We ran PET-OMat-S (machine-learned potential) on ordered Cd₀.₅Zn₀.₅O (Pmc2₁) (biaxially strained by +1.5% in the (010) plane) (remark: without LO-TO splitting) and found that its highest Γ-point phonon frequency is 490 cm-1.
When HfTe₂ (P3̄m1) (under 8 GPa) is calculated with PBE+D3(BJ), the DOS near EF (about ±0.2 eV) is 0.341 states/eV per atom, the average Fermi velocity is 6.560 10⁵ m/s, the Drude ħω_p (rms average over x, y and z) is 4.226 eV, the ħω_p,ab is 4.790 eV, the Drude ħω_p (c-axis component) is 2.774 eV and the ⟨ρλ⟩ (orientational average) is 20.26 10⁻¹⁶ Ω m².
We ran rSCAN on MoHfTi₂C₄ (C2/m) and found that its DOS near EF (about ±0.2 eV) is 0.320 states/eV per atom.
We ran GGA-PBEsol on ZrTiCo2Si4 (Pm) and found that its lattice parameter along the a axis is 5.005 Å, its length of lattice vector b is 3.756 Å, its c-axis lattice parameter is 5.651 Å, its density is 5.773 g/cm³, its mean nearest-neighbour (NN) spacing is 2.398 Å and its ∠(a, c) of the conventional cell is 90.90 deg.
We ran r²SCAN on SbFeO3 (P4mm) and found that its magnetic moment is 0.00 μB/atom.
When Fe2BiAsO6 (R3) (spins ferromagnetic) is calculated with PBE+U, the magnetic moment is 1.00 μB/atom.
When an ultrathin sheet of PbPS₃ is calculated with LDA, the ionisation energy is 6.23 eV.
We ran MACE-MPA-0 (machine-learned potential) on Pt₂Ni (Fm3̄m) (remark: without LO-TO splitting) and found that its highest Γ-point phonon frequency is 224 cm-1.
We ran GGA-PBEsol on Sn₂Ag₄Na (R3̄m) and found that its DOS near EF (about ±0.2 eV) is 0.387 states/eV per atom.
We ran r2SCAN+rVV10 on monoclinic SnK₂Br₆ and found that its electron effective mass is 0.64 mₑ.
We ran HSE on a sheet of W2Te3S (+1.5% biaxial strain in its plane) and found that its calculated VBM–CBM gap is 1.62 eV.
We ran GGA-PBEsol on CsGeI3 (R3m) and found that its cell volume per atom is 40.0 Å3/atom. Measurements on it find a volume of 42.79 Å³/atom (293 K, diffraction).
We ran MACE-MPA-0 (machine-learned potential) on RuMoCN (P-6m2) and found that its incompressibility is 288 GPa.
When CuPt-ordered Ga2PAs (R3m) is calculated with HSE, the calculated VBM–CBM gap is 1.63 eV. In experiments on Ga2PAs (alloy, F-43m), the band gap is 2.0 eV (300 K).
We ran GGA-PBEsol on NbIr (Pmma) and found that its cell volume per atom is 15.6 Å3/atom. Experimentally, NbIr (P4/mmm) has a volume of 15.65 Å³/atom (diffraction).
We ran r²SCAN on ZnK₆Se₄ (P6₃mc) (under 1 GPa) and found that its change in cell volume is -4.147 %.
We ran PET-OMat-S+D3(BJ) (machine-learned potential) on Ge3Si3N8 (P-6) (+1% biaxial strain in the (0001) plane) and found that its cell volume per atom is 11.6 Å3/atom.
We ran GFN1-xTB (tight binding) on ordered Si₀.₅Sn₀.₅ (I4̄m2) and found that its lowest zone-center optical phonon frequency (negative if imaginary) is 25.12 cm-1.
When Rh₂NdAs₂ (P4/nmm) is calculated with MACE-MPA-0 (machine-learned potential), the ΔHf is -0.93 eV atom⁻¹.
We ran GGA-PBEsol on Mg₃SSeTe (P3m1) and found that its ΔHf is -1.11 eV atom⁻¹.
When L10 FeNi (initial space group Cmmm) is calculated with EAM (force field), the ΔE relative to P4mm is 0.25 meV per atom.
When Hf₂SrBaO₆ (P4/mmm) (-2% [001] uniaxial strain) is calculated with SevenNet-l3i5 (machine-learned potential), the cell volume per atom is 14.3 Å3/atom.
When PbSrTi2O6 (P4mm) is calculated with PBE+U (remark: doubtful), the harmonic mean of the directional hole effective masses is 1.504 mₑ.
When NiMnFe₂ (R3̄m) is calculated with SevenNet-0 (machine-learned potential), the lowest zone-center optical phonon frequency (negative if imaginary) is 72.20 cm-1.